First-principles data

CuZr2 (space group I4/mmm), (001) surface, 11.0 Å film / DFT-LDA / work function 4.28 eV
AlCuCoW(1 1 0) (space group P4mm), d_slab = 3.9 Å / r2SCAN+rVV10 / density of states within about 0.2 eV of the Fermi level 0.642 states/eV per atom / spin polarisation near the Fermi level -27.93 % / largest spin moment on one atom 1.386 μB
Ga6Te2SeS3, freestanding sheet / HSE06@PBE (remark: doubtful) / electron affinity 4.04 eV
NaCl-type ScC / MACE-MPA-0 (machine-learned potential) / volume 12.8 Å³/atom
Nb4AsP3 (space group C2) / MACE-MPA-0 (machine-learned potential) / shear modulus (Hill average) 104.8 GPa / Young's modulus (Hill average) 268.1 GPa / Poisson's ratio (Hill average) 0.280
Hg2As3I(0 0 1) (space group C2/c), d_slab = 4.2 Å / hybrid DFT (HSE06) / calculated band gap 1.97 eV
AlGaInP3(11-20) (space group P3m1), d_slab = 8.0 Å / DFT (PBE) / mean distance to the nearest neighbour 2.387 Å / distance between the film's outermost nuclei 6.835 Å / shortest distance between two atoms 2.336 Å
CdO (space group F-43m) / MACE-MPA-0 (machine-learned potential) / energy of formation -1.13 eV/atom; vs lab value: CdO (Fm-3m): formation enthalpy -258.4 kJ/mol (298 K, Kubaschewski thermochemical tables)
In3Se2S, freestanding sheet / DFT (PBE) / lattice constant a 4.031 Å / lattice constant b 20.92 Å / mean distance to the nearest neighbour 2.627 Å / height between the outermost atoms 5.452 Å / mean distance from Se to its 3 nearest neighbours 2.672 Å
AlNiRuTi (space group P4mm) / PET-OMat-S (machine-learned potential) / bulk modulus 178 GPa
TiNiGe2 (space group Pmn21) / PET-OMat-S (machine-learned potential) (remark: without LO-TO splitting) / top optical phonon 294 cm-1
Ti2WNbO8(0 0 1) (space group Immm), d_slab = 6.8 Å / DFT (r2SCAN) / work function 4.46 eV
ordered PbS0.8Te0.2(11-20) (space group R-3m), d_slab = 6.5 Å / DFT (PBE) / mean distance to the nearest neighbour 2.771 Å / distance between the film's outermost nuclei 4.712 Å / shortest distance between two atoms 2.611 Å
PtS2 (space group P-3m1), freestanding sheet, layer count 1 / hybrid DFT (HSE06) / calculated band gap 2.75 eV; vs lab value: PtS2 (1T layered, P-3m1): band gap 1.03 eV (few layers, film, 3.8 nm, 77 K, STS)
Ta2S5(0 1 0) (space group Pmmn), d_slab = 14.6 Å / PW91 (remark: doubtful: it includes the strain energy of another functional's geometry) / surface energy 0.47 J/m2
NiPd(10-11) (space group R-3m), d_slab = 7.0 Å / DFT (r2SCAN) (remark: doubtful: it includes the strain energy of another functional's geometry) / surface energy 1.67 J/m2
SnTi2(11-20) (space group P63/mmc), d_slab = 4.7 Å / DFT (PBE) / density of states within about 0.2 eV of the Fermi level 1.282 states/eV per atom
Pd4Y3 (space group R-3), Au(Pd) (site 2 of 3), on 1 of 16 sublattice sites / rev-vdW-DF2 / density of states within about 0.4 eV of the Fermi level 0.558 states/eV per atom
WNbS4 (space group Cm), freestanding sheet, layer count 1 / PBE+D3(BJ) / energy of formation -0.96 eV/atom
ZnSnSe2 (space group R3m), freestanding sheet, 3 ML / r2SCAN+D3(BJ) (remark: doubtful) / electron affinity 6.41 eV
Sc2GaAlN4 (space group P4/mmm), (110) surface, 8.7 Å film / DFT (PBEsol) / electron affinity 3.31 eV
Fe2S3O12 (space group R-3), Co substituting for Fe (site 2 of 2), 1 in 4 / DFT (PBE) / calculated widest gap near the Fermi level 0.463 eV / calculated gap between filled and empty levels 0.000 eV
ordered CdS0.5Se0.5 (space group P3m1), neutral V(Se) (site 2 of 2), simulation box of 32 atoms / mBJ / calculated widest gap near the Fermi level 1.710 eV / calculated gap between filled and empty levels 1.710 eV
GeIBr, freestanding sheet / DFT (PBEsol) (remark: doubtful: the cell and its end members may not have kept one structure) / energy of mixing from GeI2 and GeBr2 as such sheets 4.844 meV/atom